First-principles data

perovskite YRuO3, (001) face, 5.1 Å thick by hybrid DFT (HSE06) → calculated energy band gap 1.8 eV [lab value: bulk YRuO3 (Pnma): band gap 0.07 eV (temperature dependence of resistivity)]
SrPdZnSn2, (100)-oriented slab, approximately 9 Å thick, indexed in the ordered unit cell, with Au on the outermost Pd sites by DFT (r2SCAN) → work function Φ 4.0 eV
Ga3AlAs3Sb [R3m], neutral Sb-on-As antisite (site 2 of 6), 48-atom cell by DFT (r2SCAN) → mean radial displacement of the defect's first coordination shell (positive outward) 0.129 Å, displacement d_max of the most displaced host atom 0.130 Å
Fe2Co3Ni3 [P-1] by hybrid DFT (HSE06) → net spin moment 1.8 Bohr magnetons per atom
cubic Ti4FeRu3Al8 [P-43m] by hybrid DFT (HSE06) → calculated energy band gap 0.6 eV
tetragonal Ba4CaZn [P4/mmm] by DFT (r2SCAN) → cell length a 4.198 Å, c 17.30 Å, density 3.566 g/cm³, nearest-neighbor distance averaged over all atoms 3.859 Å, average distance d_avg from Ba to the 5 nearest atoms 3.894 Å
tetragonal ScTiNi2 [P4/mmm], (110) face, 6.4 Å thick by DFT-PBEsol → electronic density of states near the Fermi level (within about 0.2 eV) 0.763 states/eV per atom
LaZnNiGe2 [I-4m2], (100) surface, 4.1 Å film by DFT (LDA) (remark: doubtful: it includes the strain energy of another functional's geometry) → surface energy γ 1.4 J/m2
cubic MgGa3 [Pm-3m], Va_{Mg} (q = 0) defect, in the gallium-rich limit, using a cell of 32 atoms by DFT-PBEsol → formation enthalpy 0.1 eV
trigonal BaSi2 [P-3m1] by hybrid DFT (HSE06) → electronic density of states near the Fermi level (within about 0.4 eV) 0.225 states/eV per atom
double perovskite strontium aluminum tantalate, Bi on the Al site, 1-in-4 replacement by vdW-DF3-opt2 (remark: doubtful: it includes the strain energy of another functional's geometry) → substitution energy 8.1 eV
tetragonal NiAl2O4 [I41/amd], Be_{Al} defect, 1 of 8 replaced by rev-vdW-DF2 → electronic density of states near the Fermi level (within about 0.4 eV) 0.367 states/eV per atom, DOS spin polarization near E_F -99.33 %, net spin magnetic moment per cell 9 μB, maximum atom-resolved spin moment 1.656 μB